DFT results

Formula & Symmetry & System & experimental value & Functional & Remark & Result \\
\hline
AlInMg₃O₆ & R3m & external pressure of 10 GPa & - & DFT (PBE) & - & theoretical band gap 1.6 eV \\
frohbergite (iron ditelluride) & - & - & - & DFT (r2SCAN) & - & elastic Debye temperature 372.1 K \\
Fe₂Ni₂Pt & Cm & -1.5% biaxial strain parallel to (001) & - & DFT (PBEsol) & - & longest distance from Ni to its first shell of neighbours 2.668 Å; strain normal to the (001) plane 1.720 % \\
zinc-blende boron phosphide & - & -2.4% biaxial strain parallel to (110) & unstrained BP (F-43m): band gap = 2.0 eV (298 K) & rSCAN & - & theoretical band gap 1.0 eV \\
GaP & F-43m & on the lattice of GaAs & unstrained GaP (zincblende, F-43m): highest zone-centre phonon = 365 cm⁻¹ (quoted experimental phonon frequency) & optB88-vdW & without LO-TO splitting & top optical phonon 295 cm-1 \\
PdPtTe2 & P-3m1 & - & - & MACE-MPA-0 (machine-learned potential) & - & elastic constant C44 13.16 GPa; Poisson's ratio (Hill average) 0.420; longitudinal speed of sound in a polycrystal 3.569 km/s; transverse speed of sound in a polycrystal 1.327 km/s; elastic Debye temperature 158.7 K \\
Al₂As₄Ga₃InP₂ & P1 & [100] axis strained uniaxially by -2% & - & HSE06@PBE & - & theoretical band gap 1.8 eV \\
Ge3SiO8 & Immm & -3.6% uniaxial strain along [100] & - & DFT (LDA) & - & theoretical smallest direct gap 2.943 eV \\
Mg₂O₃Zn & Immm & -2% biaxial strain parallel to (010) & - & DFT (PBE) & - & static permittivity 15 \\
Cd₇S₅Se₂ & R3m & - & - & PET-MAD-S 1.6+D3(BJ) (machine-learned potential) & - & shear modulus (Hill average) 14.43 GPa; Young's modulus (Hill average) 40.01 GPa; elastic constant C11 84.29 GPa; elastic constant C12 49.36 GPa; elastic constant C13 43.51 GPa; elastic constant C33 88.58 GPa \\
ordered In₀.₅Ga₀.₅N & Cm & -4.5% [001] uniaxial strain, lateral dimensions fixed & - & DFT (PBEsol) & - & mean electron mass 0.08 m_e \\
In₂N₅Sc₂Y & Amm2 & - & - & SCAN & doubtful & hole mass (harmonic mean over directions) 0.379 m_e \\